Simulation summary

C₈H₆Se₂ [P2₁/c, monoclinic], at 4 GPa by GLLB-SC => hole effective mass (harmonic mean over directions) 1.924 mₑ
ordered Zr₀.₁₂₅Ti₀.₈₇₅S [P6̄m2, hexagonal] by rev-vdW-DF2 (remark: doubtful: the average over energy may be far from the value at the Fermi level itself, and can even change the other way) => N(E) within ~0.4 eV of EF 0.347 states/eV per atom
rosiaite (lead metaantimonate), -4.5% biaxial strain in the (0001) plane by LDA => calculated VBM–CBM gap 2.60 eV; vs measured: PbSb2O6 (P-31m): optical gap 3.54 eV (taking the edge as indirect, at an unstated temperature, by diffuse reflectance, on a powder)
In3Ga4P3Sb4 [R3m], at 2 GPa by r2SCAN => length of lattice vector a 4.212 Å, length of lattice vector c 73.01 Å, density 5.345 g/cm³, mean nearest-neighbour distance 2.534 Å, shortest bond length from Ga to its first coordination sphere 2.346 Å, largest Ga–ligand distance in the first coordination shell 2.633 Å
rhombohedral S [R-3], +1.5% biaxial strain in the (0001) plane by r2SCAN+D3(BJ) => hole effective mass (harmonic mean over directions) 2.373 mₑ, energy relative to the unstrained structure 0.928 meV/atom, mean in-plane stress σ∥ (positive = tensile) 0.504 GPa
V3GaC [Pm-3m], on the lattice of Ti3GaC by HSE06 => elastic stiffness coefficient c44 98.18 GPa, largest local magnetic moment (spin contribution) 1.567 μ_B, ν (Hill average) 0.169, isotropic aggregate VP 7.007 km/s, isotropic aggregate VS 4.422 km/s, Debye temperature ΘD from the average sound velocity 600.0 K
AsIn₄PSb₂ [Ama2, orthorhombic] by PET-OMAD-S (machine-learned potential) => K0 47 GPa
AlAu₇ [Fm3̄m, cubic] by r2SCAN+SOC => N(E) within ~0.2 eV of EF 0.292 states/eV per atom
C16H10ZnN4O2 [P-1], at 4 GPa by r2SCAN+D3(BJ) => hole effective mass (harmonic mean over directions) 1.643 mₑ
Hf3Rh2PdAl3 [P-62m], -2% biaxial strain in the (0001) plane by PET-OMat-S (machine-learned potential) => energy relative to the unstrained structure 4.409 meV/atom, mean in-plane stress σ∥ (positive = tensile) -2.250 GPa
Hg₂Mg₂Te₅Zn [I4̄m2, tetragonal], +1% biaxial strain in the (001) plane by HSE06 => calculated VBM–CBM gap 1.29 eV
B-type scandia [C2/m, monoclinic], at 1.5 GPa by HSE06 => calculated VBM–CBM gap 5.27 eV; vs measured: Sc2O3 (Ia-3) at ambient pressure: band gap 6.0 eV (approximate)
Au₂Pd₁₀SSe [I4/mmm, tetragonal], +2% uniaxial strain along [001], other dimensions held by r2SCAN => calculated VBM–CBM gap 0.00 eV
Co₂NiPtTi₂W₂ [Cmmm, orthorhombic] by LDA => calculated VBM–CBM gap 0.00 eV
C₄H₁₀Se [P1, triclinic], +0.5% biaxial strain in the (010) plane by r2SCAN => calculated Eg^dir 3.969 eV
LiO₆ScSn₂ [R3, rhombohedral] by TASK => calculated VBM–CBM gap 4.15 eV